formula, symmetry, case, measured, theory, result
monoclinic Ag2Mo2O7, P21/c, "gap: HSE06, wavelength: 589, thickness: 500", -, "r2SCAN with spin-orbit coupling, by independent particles and with the shift to HSE06's gap, at long wavelengths", long-wave refractive index by independent particles with spin-orbit coupling 2.35; long-wave birefringence by independent particles with spin-orbit coupling 0.031
Fe-Os compound FeOs, Pm-3m, -, -, r²SCAN, net magnetic moment 0.0 μB/atom
Li2WO4·H2O, P1, -, -, GGA-PBEsol, volume 12 Å³/atom
LaTiVO6, Cm, -, -, r²SCAN, net magnetic moment 0.0 μB/atom
TlNbOF4, P21/c, -, -, "HSE06, on the structure from r2SCAN+rVV10", electronic permittivity in HSE06 2.88
Na3CaNiGe, P4/nmm, -, -, r²SCAN, mean ε2 of the transitions between bands from 800 to 2500 nm 28.1; mean absorption of a small sphere in water from 700 to 1350 nm 4.9 μm² per μm³; mean absorption of a small sphere in water from 400 to 700 nm 67.3 μm² per μm³
ZnGa2P3H3Se, Cmc21, -, -, r²SCAN, net magnetic moment 0.0 μB/atom
Li2GeSeS2, Cmc21, -, -, "r2SCAN+rVV10 with independent particles and HSE06's gap, at 589 nm", "birefringence at 589 nm, if that lies below the direct gap 0.106; refractive index at 589 nm, if that lies below the direct gap 2.31"
NaSrBi, P63/mmc, -, -, r²SCAN, formation energy -0.8 eV/atom
B2 AuZn, -, -, -, r²SCAN, share of sunlight that a flat surface absorbs 18 %; plasmonic quality −ε1/ε2 at 633 nm 1.00; reflectance at 633 nm 69 %; transmittance of daylight through a film 10 nm thick 28 %; contrast of the reflectance between polarisations at 633 nm 0 points; ratio of the second-greatest to the greatest of the three principal plasma energies 1
SrAlSiH, P-3m1, -, -, r2SCAN+D3, computed Kane energy of the transition across the least direct gap 1.38 eV
Mg2ZnTe, Fm-3m, -, -, r2SCAN+rVV10, density 4.45 g/cm³; energy above competing phases 569 meV/atom; cohesive energy 1.96 eV/atom; states at Fermi level 0.43 per eV per atom
TlCdAsTe3, Pc, -, -, r²SCAN, net magnetic moment 0.0 μB/atom
BiSI, Pmmn, -, BiSI (Pnma): smallest direct gap 1.63 eV (room-temperature photoluminescence peak), HSE, computed least direct gap 2.07 eV
RbAsSe2, P-1, -, -, r2SCAN+rVV10, change of the mean refractive index with pressure 109.07 10⁻³ per GPa; largest stress-optic coefficient 181.83 per TPa; largest acousto-optic figure of merit for longitudinal sound 805.3 10⁻¹⁵ s³/kg; largest Brillouin figure n⁷p²/ρv 10063.5 10⁻⁹ m² s/kg
K2Ca(TeO3)2, R-3m, -, -, r²SCAN, "electronic permittivity 3.00; lowest optical vibration at Γ -68 cm⁻¹; highest vibration at Γ, with the longitudinal shift 783 cm⁻¹"
SeO2, Cc, -, -, r²SCAN, net magnetic moment 0.0 μB/atom
yttrium carbide (YC2), C2/m, -, YC2 (I4/mmm): volume 13.95 Å³/atom (diffraction), r²SCAN, volume 13 Å³/atom
SrNCl, C2/m, -, -, r2SCAN+rVV10, density 3.36 g/cm³; cohesive energy 4.39 eV/atom; states at Fermi level 0.197 per eV per atom
sodium lithium copper phosphide (NaLi2Cu2P2), P63mc, -, -, r²SCAN, density 3.39 g/cm³; energy above competing phases 30 meV/atom; cohesive energy 3.20 eV/atom; states at Fermi level 0.15 per eV per atom
tetragonal double perovskite Ba2YTaO6, -, -, -, r²SCAN, density 7.05 g/cm³; energy above competing phases -85 meV/atom; cohesive energy 6.80 eV/atom
zirconium thallium antimonide (Zr5TlSb2), I4/mcm, -, -, r2SCAN+rVV10, highest plasma frequency 3.80 eV; ratio of the highest to the middle plasma frequency 2.2
Sc2BC2, I4/mmm, -, -, "r2SCAN+rVV10, from the Fermi surface", mean plasma frequency 3.94 eV
copper gallium sulfide (Cu9Ga13S24), P-4, -, -, HSE06+D3, computed least direct gap 1.78 eV; density 4.35 g/cm³; energy above competing phases 5 meV/atom
Mg-Ir-Al compound MgIr2Al, Fm-3m, -, -, GGA-PBEsol, net magnetic moment 0.0 μB/atom
scandium hafnium titanium nitride (ScHf2Ti5N8), I4/mmm, "wavelength: 633, thickness: 10", -, GGA-PBEsol, contrast of the reflectance between polarisations at 633 nm 7 points
yttrium zirconium oxide (Y2Zr3O9), P-1, -, -, r²SCAN, density 5.69 g/cm³; cohesive energy 7.43 eV/atom
cesium palladium selenide (CsPdSe2), C2/m, -, -, r2SCAN+rVV10, volume 31 Å³/atom
Ga3AlO6, R3, -, -, r²SCAN, net magnetic moment 0.0 μB/atom
cesium rubidium bromide (CsRbBr6), P21/m, -, -, "r2SCAN with independent particles and HSE06's gap, at 589 nm", "birefringence at 589 nm, if that lies below the direct gap 0.811; refractive index at 589 nm, if that lies below the direct gap 2.14"
SrPb2Cl6, P31m, -, -, vdW-DF-cx, density 5.25 g/cm³; energy above competing phases 5 meV/atom
yttrium vanadium boride (YVB4), Cmmm, -, -, r²SCAN, computed band gap 0.0 eV